Simulation summary

KPO3 (space group Pnma) was studied in DFT (r2SCAN), where its computed energy band gap equals 5.69 eV.
Nb9O21(PO4) (space group I-4) was studied in DFT (r2SCAN), where its atomic volume equals 13.4 Å³/atom. In experiments on Nb9O21(PO4) (I-4), the volume is 13.31 Å³/atom (diffraction).
BaTl2Se (space group P4/mmm) was studied in r²SCAN+rVV10, where its ΔEf equals -1.10 eV per atom.
RbKTe2 (space group P63/mmc) was studied in a fit to the RPA's screening (on r²SCAN's bands), where its range-separation parameter μ equals 1.07 Å⁻¹.
Within optB86b-vdW, Y2PBr2 (space group P-3m1) is found to have an atomic volume of 26.6 Å³/atom.
Within DFT (r2SCAN), MgHBr (space group R-3m) is found to have a net magnetization of 0.00 μB/atom.
K2MgBeF6 (space group Fm-3m) was studied in DFT (r2SCAN), where its atomic volume equals 11.2 Å³/atom.
Within r²SCAN+rVV10, Cd2Ga5As5I4 (space group Imm2) is found to have a crystallographic density Dx of 5.23 g/cm^3, an E_compound − E_competing phases of 110 meV atom⁻¹ and a cohesive energy of the solid of 2.87 eV per atom.
Within rev-vdW-DF2, TaI2OF5 (space group Cm) is found to have a net magnetization of 0.00 μB/atom.
CaBe2N2 (space group I4/mcm) was studied in DFT (r2SCAN), where its atomic volume equals 10.5 Å³/atom. In experiments on CaBe2N2 (I4/mcm), the volume is 10.64 Å³/atom (diffraction).
Ba2MgTeO6 (space group Fm-3m) was studied in DFT (r2SCAN), where its net magnetization equals 0.00 μB/atom.
Within hybrid DFT (HSE06), half-Heusler ZrPtSn is found to have a computed minimum direct band gap of 0.79 eV.
AgNbMoO6 (space group P21) (gap: HSE06) was studied in the Bethe-Salpeter equation (on r²SCAN's bands, from HSE06's gap), where its energy of the lowest optically active exciton (with Eg from HSE06) equals 3.20 eV.
PbLu2S4 (space group Pnma) was studied in DFT (r2SCAN), where its net magnetization equals 0.00 μB/atom.
BaHf(BO3)2 (space group R-3) (temperature: 300) was studied in Boltzmann equation in PET-OMat, on a structure that the potential relaxed and DFT didn't, where its proportion of lattice thermal conductivity due to interband phonon tunnelling at 300 K (Boltzmann transport, machine-learned interatomic potential) equals 14 %, its relative contribution of four-phonon processes to the scattering of heat-carrying modes at 300 K, from the Boltzmann transport equation with a machine-learned potential equals 21 % and its Λ at κ_cum/κL = 0.5 (MLP-based phonon BTE, 300 K) equals 5.4 nm.
Within r²SCAN, from the optical spectrum, BaPd2P2 (space group I4/mmm) is found to have a free-carrier plasma energy of 4.73 eV.